When CaY2GeO6 [R-3, no. 148] is calculated with PBEsol+U, the atomic volume is 12.6 Å³/atom.
When CoPdAgIn [Pmmm, no. 47] (strained +4.5% in shear between [001] and [010]) is calculated with HSE06, the calculated band-gap energy is 0.00 eV.
When Y2O3 [Pbcn, no. 60] (pressurized to 15 GPa) is calculated with PBEsol, the atomic volume is 12.8 Å³/atom. As measured, Y2O3 (Ia-3) at ambient pressure has a volume of 15.07 Å³/atom (298 K, diffraction).
When ordered CdS0.75Te0.25 [Pm, no. 6] is calculated with Stillinger-Weber (force field), the Debye temperature from elastic constants is 280.8 K.
We ran HSE06 on La2NiP2 [I4/mmm, no. 139] and found that its atomic volume is 24.9 Å³/atom.
When quaternary Heusler MnCoNiSn (+0.5% equibiaxial strain in (001)) is calculated with AM05, the atomic volume is 13.1 Å³/atom.
We ran WC on ZnLi3 [I4/mmm] (on the lattice of ZnAl3) and found that its average DOS within approximately ±0.2 eV of the Fermi level is 0.385 states/eV per atom and its average electron speed at the Fermi level is 8.375 10⁵ m/s.
When ReIr3 [P63/mmc, no. 194] is calculated with mBEEF (remark: doubtful), the average DOS within approximately ±0.2 eV of the Fermi level is 0.712 states/eV per atom.
When CuAg2SnTe4 [I-42m, no. 121] is calculated with r2SCAN, the average DOS within approximately ±0.2 eV of the Fermi level is 0.478 states/eV per atom.
We ran r²SCAN-L on AgRhS2 [R-3m, no. 166] and found that its hole eff. mass (directional harmonic avg.) is 0.970 m₀.
We ran r2SCAN on Cd2Si3GeO10 [P-1] and found that its lowest optical phonon frequency at Γ (imaginary shown as negative) is 72.25 cm-1, its mean electronic dielectric constant ε_∞ is 3.428 and its directionally averaged long-wavelength refractive index is 1.851.
We ran rSCAN on A15 Nb3Sn [Pm-3n, no. 223] (+1% [111] uniaxial strain) and found that its average DOS within approximately ±0.2 eV of the Fermi level is 1.385 states/eV per atom.
When Sr3Zn2P4 [C2/m, no. 12] is calculated with r2SCAN, the lowest optical phonon frequency at Γ (imaginary shown as negative) is 87.33 cm-1.
We ran PBEsol on YInO3 [R3c, no. 161] and found that its longitudinal wave speed c_L in a polycrystal is 6.032 km/s, its speed of sound (shear waves, polycrystal) is 3.031 km/s and its Debye temperature from elastic constants is 425.2 K.
When ordered Cd0.625Hg0.375S [P3m1, no. 156] (-2% equibiaxial strain in (0001)) is calculated with HSE06, the perpendicular strain ε_⊥ along the (0001) normal is 1.785 %.
We ran PBEsol on Li2IrGa [F-43m] and found that its electron-phonon interaction constant lambda is 0.269 and its mean free path of electrons at 300 K is 15.88 nm.
We ran PET-OMAD-S (machine-learned potential) on NbW [Fd-3m, no. 227] and found that its atomic volume is 16.5 Å³/atom.
When Si2CN4 [Aea2, no. 41] (-0.5% equibiaxial strain in (001)) is calculated with r²SCAN+D4, the static dielectric constant κ is 6.4.
When MoSiGe [P3212, no. 153] (+0.75% equibiaxial strain in (0001)) is calculated with TASK (remark: doubtful: the gap is so narrow that the bands may be crossed or inverted), the calculated band-gap energy is 0.14 eV.
When LaScPd2 [P4/mmm, no. 123] is calculated with HSE06, the average DOS within approximately ±0.2 eV of the Fermi level is 0.710 states/eV per atom and the average electron speed at the Fermi level is 5.435 10⁵ m/s.
We ran BEEF-vdW on ordered CaCdSi0.75Ge0.25 [I4mm, no. 107] (remark: doubtful: it includes the strain energy of another functional's geometry) and found that its heat of formation is -0.31 eV atom⁻¹.
When Ag2CuSiTe4 [I-42m, no. 121] is calculated with MACE-MPA-0 (machine-learned potential), the K_0 is 40 GPa.
When Nb3TeSe8 [C2/m, no. 12] is calculated with rVV10, the heat of formation is -0.51 eV atom⁻¹.
When In2AlSb3 [Imm2] is calculated with PBEsol, the lowest optical phonon frequency at Γ (imaginary shown as negative) is 40.37 cm-1, the lattice thermal conductivity (κ_xx + κ_yy + κ_zz)/3 at 300 K is 10.82 W/(m·K) and the mean phonon thermal conductivity κ_ph at 300 K, excluding phonon-isotope scattering is 10.88 W/(m·K).
When CuSn4 [Ccce, no. 68] is calculated with rSCAN, the average DOS within approximately ±0.4 eV of the Fermi level is 0.409 states/eV per atom.
When yuanjiangite (AuSn) (-1.2% equibiaxial strain in (0001)) is calculated with HSE06, the atomic volume is 22.6 Å³/atom. Measurements on unstrained AuSn (P63/mmc) find a volume of 22.35 Å³/atom (diffraction).
We ran HSE06 on Mo2W5 [R-3m] and found that its lowest optical phonon frequency at Γ (imaginary shown as negative) is 150.7 cm-1.
When Ti5Ga [Cmmm] (+3% uniaxial strain along [001]) is calculated with HISS, the atomic volume is 16.6 Å³/atom.
When ordered MgHf0.5Zr0.5Cu2 [P4/mmm, no. 123] is calculated with LDA, the calculated band-gap energy is 0.00 eV.
When ordered In1.5Ga0.5S2Te [Cm, no. 8] is calculated with r2SCAN (remark: doubtful), the hole eff. mass (directional harmonic avg.) is 2.199 m₀.
When ZrTa2C3 [Immm] is calculated with SevenNet-0 (machine-learned potential), the heat of formation is -0.76 eV atom⁻¹.
We ran PBEsol on Ta3Ru4Cu [Pmmm, no. 47] (+3% [001] uniaxial strain) and found that its atomic volume is 14.9 Å³/atom.